First-principles data

| compound | symmetry | case | functional | remark | result | measured |
|---|---|---|---|---|---|---|
| Mg2Si | Fm-3m | on the lattice of Mg2Ge | GGA-PBE | - | calculated band gap 0.22 eV | unstrained Mg2Si (antifluorite, Fm-3m): band gap = 0.77 eV (0 K) |
| LuRbSeTe | Pmm2 | - | PET-OMat-S (machine-learned potential) | - | frequency of the lowest Γ-point optical mode (negative values denote imaginary frequencies) 24.88 1/cm | - |
| BiCl3 | P63/m | - | GGA-PBE | - | hole conductivity effective mass (directional harmonic mean) 1.876 mₑ | - |
| MnFeCo2 | Cmm2 | - | revPBE | - | electronic density of states near the Fermi level (within about 0.2 eV) 1.268 states/eV per atom; spin polarization ratio near the Fermi energy -11.61 %; largest single-site spin moment (m$_{max}$) 2.602 Bohr magnetons | - |
| fluorite-type Br$_{2}$Sr | - | - | GGA-PBEsol | - | calculated band gap 4.13 eV | - |
| GaAlSb2 | Pmc21 | - | HSE06@PBE | - | calculated lowest direct band-gap energy E$_{dir}$ 1.048 eV | - |
| NbV | Cmmm | - | MACE-MPA-0 (machine-learned potential) | - | mean atomic volume 15.9 Å^3/atom | - |
| Al$_{4}$NbNi$_{2}$Ta | Cm | at p = 2.5 GPa | RPBE | - | mean atomic volume 14.8 Å^3/atom | - |
| FeNi$_{2}$O$_{4}$ | Fd-3m | +1% biaxial strain parallel to (001) | GGA-PBE | doubtful | ρ 5.900 g/cm³; average nearest-neighbour interatomic distance 1.856 Å; shortest bond length from O to its first coordination sphere 1.804 Å; longest O–X distance (X = first-shell neighbor) 2.010 Å; strain component in the direction normal to (001) -1.714 % | - |
| GeO$_{3}$Zr | Pnma | - | MACE-MPA-0 (machine-learned potential) | - | frequency of the lowest Γ-point optical mode (negative values denote imaginary frequencies) 54.31 1/cm | - |
| F$_{3}$V | R-3c | - | LDA | - | magnetization M 0.50 Bohr magnetons per atom | - |
| rock-salt GaAs | Fm-3m | - | PET-OMAD-S (machine-learned potential) | - | mean atomic volume 18.7 Å^3/atom | GaAs (F-43m): volume = 22.59 Å³/atom (diffraction) |
| ordered Zr$_{0.75}$Hf$_{0.25}$O$_{2}$ | Pmmm | - | r²SCAN | - | CBM effective mass 0.89 mₑ | - |
| O$_{3}$Te | R-3c | [0001], [11-20] shear strain component = +1.12% | MACE-MPA-0+D3(BJ) (machine-learned potential) | without LO-TO splitting | highest phonon wavenumber at q = 0 (without LO–TO splitting) 771 1/cm | - |
| rock-salt PbTe | Fm-3m | -2% uniaxial strain along [001] | GGA-PBE | - | ρ 7.989 g/cm³; average nearest-neighbour interatomic distance 3.219 Å; shortest bond length from Te to its first coordination sphere 3.219 Å; longest Te–X distance (X = first-shell neighbor) 3.288 Å; average strain perpendicular to the loading direction 0.100 % | unstrained PbTe (NaCl-type, Fm-3m): density = 8.219 g/cm³ |
| spinel Cr$_{2}$S$_{4}$Zn | - | uniaxial ε_[001] = -1.5%, ε$_{⊥}$ = 0 | GGA-PBE | - | magnetization M 0.86 Bohr magnetons per atom | unstrained Cr2S4Zn (Fd-3m): saturation moment per atom = 0.8571 μB (single crystal, in a saturating field, 1.5 K, pulsed-field magnetisation) |